Calculated properties

Q: What does GGA-PBEsol give for ordered HfGe0.5Si0.5O4 (space group C2/m)?
A: The static dielectric constant is 23.2.

Task: estimate the rVV10 result for HfSnPt2Se8 (space group P2/m) (+2.4% uniaxial strain along [100]).
Answer: energy relative to the unstrained cell 3.402 meV/atom and uniaxial stress, positive in tension 1.852 GPa

Q: What does GGA-PBEsol give for the Mg-Ir-Al compound Mg2IrAl3 (space group R-3m)?
A: The volume is 16.6 Å³/atom.

When As (R-3m) is measured, the volume is 21.33 Å³/atom (78 K, diffraction).
Task: estimate the GGA-PBEsol result for gray arsenic (space group R-3m).
Answer: volume 20.9 Å³/atom

Q: What does HSEsol give for the Mg-La-Mn-Al compound MgLaMn2Al (space group I-4m2) (remark: doubtful: it relaxed to a cell whose proportions differ from the given one's by over 8%)?
A: The lowest optical phonon at the zone centre (negative if imaginary) is 93.53 cm⁻¹.

Q: What does r²SCAN give for the cobalt iron antimonide CoFeSb (space group P4/nmm)?
A: The mean distance to the nearest neighbour is 2.560 Å.

Q: What does GGA-PBEsol give for LaYS3 (space group Cmcm) (remark: doubtful)?
A: The mean electronic relative permittivity is 7.564 and the long-wavelength refractive index (mean over directions) is 2.750.

Task: estimate the WC result for Ba2GaSi5In2 (space group Amm2).
Answer: density of states within about 0.4 eV of the Fermi level 0.325 states/eV per atom

Q: What does GGA-PBEsol give for the cesium sodium mercury arsenide Cs2Na2HgAs2 (space group R-3m)?
A: The lowest optical phonon at the zone centre (negative if imaginary) is 30.21 cm⁻¹.

Q: What does HSE give for Si5C4Ge (space group I-4)?
A: The volume is 12.0 Å³/atom.

Q: What does r²SCAN give for the Sc-Pd-Au compound Sc3Pd2Au (space group P4/mmm)?
A: The density of states within about 0.2 eV of the Fermi level is 0.650 states/eV per atom.

Task: estimate the MACE-MPA-0 (machine-learned potential) result for the Ti-Rh-In compound TiRh2In (space group Fm-3m).
Answer: volume 16.0 Å³/atom

Q: What does GGA-PBEsol give for the calcium rhodium silicide CaRhSi (space group P4/nmm)?
A: The density of states within about 0.2 eV of the Fermi level is 0.476 states/eV per atom, the shear modulus (Hill average) is 51.86 GPa, the Young's modulus (Hill average) is 127.1 GPa, the elastic constant C11 is 178.6 GPa, the elastic constant C12 is 71.70 GPa and the elastic constant C13 is 46.21 GPa.

Task: estimate the r²SCAN result for Mg3ZnHg2O6 (space group Pm).
Answer: computed band gap 1.74 eV

Q: What does r2SCAN+rVV10 give for the silver nickel vanadium sulfide AgNi2VS4 (space group P-42m)?
A: The density of states within about 0.2 eV of the Fermi level is 0.559 states/eV per atom, the spin polarisation near the Fermi level is -96.31 % and the largest spin moment on one atom is 0.735 μB.

Task: estimate the HSE result for the Mg-Sc-Fe compound Mg3Sc2Fe (space group P4/mmm).
Answer: elastic constant C33 60.97 GPa, elastic constant C44 52.78 GPa, Poisson's ratio (Hill average) 0.220, longitudinal speed of sound in a polycrystal 6.039 km/s, transverse speed of sound in a polycrystal 3.620 km/s and elastic Debye temperature 436.4 K

Task: estimate the HSE result for the titanium tantalum phosphide TiTaP (space group Pmmn) (remark: doubtful: it includes the strain energy of another functional's geometry).
Answer: formation energy -0.88 eV/atom

Task: estimate the GGA-PBEsol result for ordered In0.25Ga0.75P0.25Sb0.75 (space group P3m1).
Answer: density of states within about 0.2 eV of the Fermi level 0.083 states/eV per atom, shear modulus (Hill average) 27.54 GPa, Young's modulus (Hill average) 70.33 GPa, elastic constant C11 89.07 GPa, elastic constant C12 37.02 GPa and elastic constant C13 26.61 GPa

Task: estimate the LDA result for the Ta-Mo-W compound TaMoW3 (space group I4mm).
Answer: density of states within about 0.2 eV of the Fermi level 0.344 states/eV per atom

Task: estimate the r2SCAN+D3(BJ) result for ScHBrI (space group R3m).
Answer: volume 21.5 Å³/atom

Q: What does HSE give for Ta3ZrVN5 (space group P3m1) (on the lattice of Ta3NbVN5)?
A: The density of states within about 0.2 eV of the Fermi level is 0.147 states/eV per atom.

Q: What does HSE give for InAgC4N4 (space group P-43m)?
A: The computed smallest direct gap is 5.806 eV.

Task: estimate the SevenNet-0 (machine-learned potential) result for PdSbAs (space group Pmn21) (+0.8% biaxial strain in the (001) plane) (remark: doubtful: it relaxed to a cell whose proportions differ from the given one's by over 8%).
Answer: energy relative to the unstrained cell 0.648 meV/atom and mean in-plane stress, positive in tension 0.615 GPa

Q: What does LDA give for HfZrTa2V4Ge4 (space group I4mm)?
A: The volume is 15.2 Å³/atom.